Calculated properties

Calculations on CdHOF (No. 31) with HISS yield a calculated E_gap of 4.7 eV.
Calculations on LiTaIrAl (F-43m) with r2SCAN+D3(BJ) yield a ΔE_f of -0.8 eV/atom.
Calculations on silicon(IV) selenide (No. 205) with DFT (PBEsol) yield an average volume per atom of 19 Å^3/atom. In the lab, SiSe2 (Ibam) shows a volume of 28.28 Å³/atom (diffraction).
Calculations on B2NP (No. 156) (pressurized to 8 GPa) with hybrid DFT (HSE06) yield a calculated E_gap of 0.8 eV.
Calculations on CdSb2 (P43212) with hybrid DFT (HSE06) (remark: without LO-TO splitting) yield a highest optical phonon frequency at Γ of 188 cm-1.
With PET-OMAD-S (machine-learned potential), we obtain for AlPtS2 (No. 166) an incompressibility of 94 GPa.
Calculations on vacancy-ordered double perovskite Rb2HfCl6 (Fm-3m) with DD-r2SCANH yield a calculated E_gap of 7.4 eV.
With DFT (r2SCAN), we obtain for Rb2AgInBr4 (P2/m) a density of 4.188 g/cc, a mean nearest-neighbor separation of 3.091 Å, a cell length a of 7.799 Å, a lattice constant b of 4.753 Å, a c of 8.108 Å and a β (conventional cell) of 109.8 °.